DFT-HSE06 predicts that Mg2MnF6 (P4_2/mnm) has a calculated minimum direct band gap of 5.76 eV.
DFT-r2SCAN gives PbIn2O5 (Cmcm) a hydrogenic donor ionization energy ED of 21.8 meV, an effective donor Bohr radius aD of 28.4 angstrom and a static permittivity εs in the screened Coulomb potential of a point charge of 11.6.
r2SCAN+rVV10 predicts that a HgCd2Te3(010) slab (Cc) has an E_vac − E_VBM of 5.4 eV.
DFT-HSE06 gives La12Ga20O47Se (P1) an atomic volume of 13 Å^3/atom.
an optimally tuned hybrid (PBE-based) gives AgMg2InSe4 (Cm) a tuned short-range Hartree–Fock exchange fraction of 33.3 % and a mean-square spread of the Wannier orbital chosen for optimal tuning of 2.39 Å².
DFT-r2SCAN predicts that a PbMg7Hg4Zn4S16(001) slab (I-4) has a surface energy γ of 0.6 J/m².
DFT-r2SCAN gives a Ba3O2Br(110) slab (P2_1/m) a work function φ of 2.0 eV.
r2SCAN+rVV10 gives MgIn2Te4 (I-4) a density of 5.15 g cm⁻³, a signed distance to the hull of all other phases (positive above) of -11 meV/atom and an E_coh of 3.05 eV per atom. Experiment gives MgIn2Te4 (β-Cu2HgI4 type, I-42m) a density of 5.39 g/cm³.
HSEsol gives geikielite (magnesium metatitanate) a heat of formation of -3.2 eV per atom. When MgTiO3 (R-3) is measured, the formation enthalpy is -1570 kJ/mol (298 K, Kubaschewski's thermochemical tables).
derived from HSE06, and from the study of doping limits (r2SCAN, against HSE06's band edges) gives ScSbO4 (Cmmm) an energy span from the hole-doping limit to the electron-doping limit of 1.87 eV.
BEEF-vdW, on RPBE's structures gives a Ti5VC3(11-1) slab (C2/m) a BEEF-vdW hydrogen adsorption energy E_ads of -1.26 eV.
r2SCAN+rVV10 gives the (110) surface of YPd3S4 (Pm-3n) a surface energy γ of 1.1 J/m².
DFT-HSE06 predicts that KAg3TiTe4 (P-43m) has a calculated minimum direct band gap of 2.25 eV and a calculated Eg^SOC of 1.88 eV.
DFT-r2SCAN gives a Zn12HfGe5O24(10-1) slab (P1) a surface energy γ of 1.1 J/m².
r2SCAN+U gives a neutral Ni vacancy in BiNiO(AsO4) (P-1) (Ni-rich) an E_f of 5.3 eV.
r2SCAN+rVV10 gives CdZn3Se4 (I-42m) an atomic volume of 24 Å^3/atom.
DFT-PBEsol gives Fe6Si2B (P-62m) a heat of formation of -0.4 eV per atom.
BEEF-vdW, on RPBE's structures predicts that the (11-21) surface of Ag2Ga (P-62m) (slab: large) has a BEEF-vdW hydrogen adsorption energy E_ads of 0.491 eV, a CO adsorption energy (BEEF-vdW) of -0.05 eV and a ΔΔE_ads(H − CO) from DFT with BEEF-vdW of 0.54 eV.
a fit to the RPA's screening (on r2SCAN's bands) predicts that gamma-lithium beryllium silicate has a range-separation parameter of the model dielectric function of 1.45 Å⁻¹.
DFT-r2SCAN gives a Nb4MoSn2Si(110) slab (I4/mcm) a surface energy γ of 1.7 J/m².
DFT (LDA) predicts that NbGeSb (P4/nmm) has a G of 97 GPa and an elastic modulus (E) of 238 GPa.
DFT-r2SCAN predicts that the (100) surface of Hf3ZrO (Cm) (remark: on the Hf3Zr side of (100), with the saddle 0.72 eV below the gas) has an energy barrier for dissociating gaseous NH3 on the surface (r²SCAN) of 0.00 eV.
DFT-r2SCAN gives Ca3Ir2In2 (Pbcm) a G of 21 GPa and an elastic modulus (E) of 57 GPa.
DFT-r2SCAN gives chalcopyrite GaAlAs2 a static permittivity εs in the screened Coulomb potential of a point charge of 11.7.